B1 MgSe, [110] axis strained by +1.5%, remaining dimensions unchanged | GW (G0W0@PBE) | theoretical smallest direct gap: 3.437 eV [experimental value: unstrained MgSe (zinc blende, F-43m): band gap 4.05 eV (300 K)]
Hf₂SnS₃Se₃, two-dimensional crystal | GLLB-SC | theoretical smallest direct gap: 1.662 eV
MgZnO2 (P3m1), at 10 GPa | DFT-PBE | theoretical smallest direct gap: 1.638 eV [experimental value: MgZnO2 (alloy, P63mc): band gap 4.5 eV (film)]
BaHgTe₂ (R-3m) | PBE+SOC (remark: doubtful: the gap is so narrow that the bands may be crossed or inverted) | theoretical smallest direct gap: 0.124 eV
Lu₄In₄AlGaN₁₀ (Pm) | HSEsol | theoretical smallest direct gap: 2.589 eV
Ge8SSe3Te4 (Pm), +2.4% uniaxial strain along [010], other dimensions held | rev-vdW-DF2 | theoretical smallest direct gap: 0.509 eV
γ-Zn₃P₂O₈ | DFT-HSE06 | theoretical smallest direct gap: 5.707 eV
Cu2TaNbO6 (R-3) | PW91 | theoretical smallest direct gap: 0.608 eV
cubic pyrochlore Ca₂Nb₂O₇, biaxial ε∥ = +1%, (110) plane | DFT-r2SCAN | theoretical smallest direct gap: 1.939 eV
SnGeSi2O8 (P3), +2.4% biaxial strain in the (0001) plane | HSE06@PBE | theoretical smallest direct gap: 5.366 eV
HfZr₃O₈ (Pmmm), at p = 6 GPa | PBE0 | theoretical smallest direct gap: 5.848 eV
Be₃HgO₄ (I-42m) | HSE06@PBE | theoretical smallest direct gap: 3.279 eV
SnSSe (P-3m1) | DFT-HSE06 | theoretical smallest direct gap: 1.495 eV
LuGaO₃ (P6₃/mmc), [0001]–[11-20] shear strain: +0.75% | HSE06@PBE | theoretical smallest direct gap: 4.268 eV
NaMgHBr₂ (Pmmm) | DFT-r2SCAN | theoretical smallest direct gap: 4.727 eV
Ge₃Si₅ (Cm), at p = 6 GPa | GFN1-xTB (tight binding) (remark: doubtful: the gap is so narrow that the bands may be crossed or inverted) | theoretical smallest direct gap: 0.173 eV